{"formula": "monoclinic MnLi2O3", "xc": "r²SCANh", "Eg (r2SCANh) [eV]": 3.86, "difference between the direct and fundamental band gaps (r2SCANh) [eV]": 0.06, "observed": "band gap 2.17 eV (powder, diffuse reflectance)"}
{"formula": "CoBaTeO6", "sg": "P312", "xc": "r²SCANh", "Eg (r2SCANh) [eV]": 2.36, "difference between the direct and fundamental band gaps (r2SCANh) [eV]": 0.00}
{"formula": "K6TiTe4 (potassium titanium telluride)", "sg": "P63mc", "xc": "r²SCANh", "Eg (r2SCANh) [eV]": 1.40, "difference between the direct and fundamental band gaps (r2SCANh) [eV]": 0.04}
{"formula": "PdCrCl6 (palladium chromium chloride)", "sg": "C2", "xc": "r²SCANh", "Eg (r2SCANh) [eV]": 1.37, "difference between the direct and fundamental band gaps (r2SCANh) [eV]": 0.03}